Computed values

| formula | symmetry | system | theory | result | experimental value |
|---|---|---|---|---|---|
| WReS2Se2 | Pm | - | PBE+D3(BJ) | lattice parameter a 5.550 Å; cell parameter along the b axis 3.185 Å; cell length c 12.47 Å; theoretical density 8.920 g/cc; mean nearest-neighbour (NN) spacing 2.432 Å; lattice angle β of the conventional cell 90.68 ° | - |
| Li2MgNb2O7 | I4/mmm | - | PBE | lattice parameter a 3.928 Å; cell length c 18.29 Å; theoretical density 3.954 g/cc; mean nearest-neighbour (NN) spacing 2.027 Å | - |
| InGaZnO4 | No. 160 | ε_biax = +1% in the (0001) plane | PBE | lattice parameter a 3.394 Å; cell length c 25.90 Å; theoretical density 6.051 g/cc; mean nearest-neighbour (NN) spacing 2.016 Å; shortest In–neighbor distance in the first coordination shell 2.226 Å; longest In–X distance (X = first-shell neighbor) 2.232 Å | InGaZnO4 (amorphous): density 5.9 g/cm³ (film, X-ray reflectivity) |
| RuCoSi4 | No. 123 | - | PBE | lattice parameter a 3.739 Å; cell length c 5.967 Å; theoretical density 5.420 g/cc; mean nearest-neighbour (NN) spacing 2.336 Å; shortest Ru–neighbor distance in the first coordination shell 2.481 Å; longest Ru–X distance (X = first-shell neighbor) 2.481 Å | - |
| AlBN2 | No. 156 | under uniaxial strain of -2% in the [11-20] direction | PBEsol | lattice parameter a 2.857 Å; cell length c 4.685 Å; theoretical density 3.349 g/cc; mean nearest-neighbour (NN) spacing 1.632 Å; shortest N–neighbor distance in the first coordination shell 1.516 Å; longest N–X distance (X = first-shell neighbor) 1.894 Å | - |
| Cr2In | No. 139 | - | r2SCAN | lattice parameter a 3.013 Å; cell length c 9.472 Å; theoretical density 8.451 g/cc; mean nearest-neighbour (NN) spacing 2.523 Å; shortest Cr–neighbor distance in the first coordination shell 2.378 Å; longest Cr–X distance (X = first-shell neighbor) 2.378 Å | - |
| α-quartz SiO2 | - | ε_biax = +2% in the (11-20) plane | PBE | lattice parameter a 5.093 Å; cell length c 5.617 Å; theoretical density 2.397 g/cc; mean nearest-neighbour (NN) spacing 1.625 Å; shortest O–neighbor distance in the first coordination shell 1.624 Å; longest O–X distance (X = first-shell neighbor) 1.628 Å | unstrained SiO2 (P3221): a = 4.913, c = 5.405 Å (diffraction); unstrained SiO2 (α-quartz, P3121): density 2.6 g/cm³ (single crystal) |
| Mo | - | - | PBEsol | lattice parameter a 3.132 Å; theoretical density 10.38 g/cc; mean nearest-neighbour (NN) spacing 2.712 Å; shortest interatomic distance involving Mo 2.712 Å | a = 3.14 Å (bcc, 298 K), density 10.22 g/cm³ (bcc, 293 K) |